| compound | space group | system | functional | remark | volume [A^3/atom] | experiment |
|---|---|---|---|---|---|---|
| NaZnHBr2 | #47 | - | DFT-PBE | - | 20.8 | - |
| InS | #186 | - | DFT-r2SCAN | - | 27.7 | InS (Pnnm): volume 23.29 Å³/atom (diffraction) |
| InGaAl2As2Sb2 | #6 | -1.2% biaxial strain in the (001) plane | DFT-PBE | - | 27.9 | - |
| PtNi3GeSi3 | #6 | +2.4% uniaxial strain along [010] | DFT-PBEsol | - | 13.0 | - |
| ZnSn3O4 | #25 | - | PBE+D3(BJ) | - | 17.4 | - |
| Hf3ZrO8 | #111 | - | DFT-PBEsol | - | 10.9 | - |
| Pt7NiGe3Si5 | Pm | -1.2% biaxial strain in the (001) plane | MACE-MPA-0 (machine-learned potential) | - | 15.3 | - |
| FeMgO2 | #12 | - | DFT-PBEsol | not the ground state | 9.5 | - |
| AgPt | #187 | - | PET-OMat-S (machine-learned potential) | - | 16.4 | - |
| Ge3Si | Pmn21 | - | MACE-MPA-0 (machine-learned potential) | - | 22.6 | - |
| BaMnSb2 | #139 | -2.4% biaxial strain in the (001) plane | DFT-PBE | not the ground state | 30.2 | unstrained BaMnSb2 (I4/mmm): volume 31.22 Å³/atom (diffraction) |
| ZrSnSe4 | Imma | - | DFT-r2SCAN | - | 27.2 | - |
| Sb2S3 | C2/m | -1.5% biaxial strain in the (001) plane | vdW-DF-C09 | - | 22.8 | unstrained Sb2S3 (Pnma): volume 24.37 Å³/atom (diffraction) |
| MnFePtNi9 | #99 | - | MACE-MPA-0 (machine-learned potential) | - | 11.6 | - |
| InGa2As3 | #146 | - | DFT-PBEsol | - | 24.5 | - |
| V10Sn3Si3 | #189 | - | DFT-PBEsol | - | 14.7 | - |
| ZnSnPbCl6 | #149 | - | PET-OMat-S (machine-learned potential) | - | 27.6 | - |
| anti-CdI2-type Ti2O | #164 | -4.5% biaxial strain in the (0001) plane | PET-OMAD-S (machine-learned potential) | - | 11.3 | - |
| Si3GeSn2 | #22 | - | MACE-MPA-0 (machine-learned potential) | - | 20.3 | - |
| PtSn4 | #68 | -2.4% biaxial strain in the (001) plane | DFT-r2SCAN | - | 23.2 | unstrained PtSn4 (Ccce): volume 23.39 Å³/atom (diffraction) |
| Ti2RuFeO6 | #146 | -0.75% uniaxial strain along [11-20] | PET-MAD-S 1.6 (machine-learned potential) | - | 9.8 | - |
| HfZrTi2N4 | #12 | - | DFT-r2SCAN | - | 10.7 | - |
| Y2Ga2AlInN6 | #1 | -0.75% uniaxial strain along [001] | PET-OMAD-S (machine-learned potential) | - | 13.6 | - |
| Cu2Zn | I4/mmm | - | PET-OMAD-S (machine-learned potential) | - | 12.0 | - |
| RuCoCuAl3 | #38 | -2.4% uniaxial strain along [100] | CHGNet 0.3.0 (machine-learned potential) | - | 12.8 | - |
| gamma TiAl | - | -1% uniaxial strain along [100] | EAM (force field) | - | 16.7 | - |
| ScAl3N4 | #221 | - | WC | - | 9.3 | - |
| Be | Im-3m | - | DFT-r2SCAN | - | 7.8 | Be (P63/mmc): volume 8.11 Å³/atom (diffraction) |
| RuPtAgAl | #216 | - | revPBE | - | 15.5 | - |
| Ge2Si | #119 | +1% biaxial strain in the (110) plane | DFT-r2SCAN | - | 22.1 | - |
| Ga2PSb | #115 | - | DFT-PBE | - | 25.2 | - |
| NaPb | #123 | - | DFT-PBE | - | 29.1 | NaPb (I41/acd): volume 31.04 Å³/atom (diffraction) |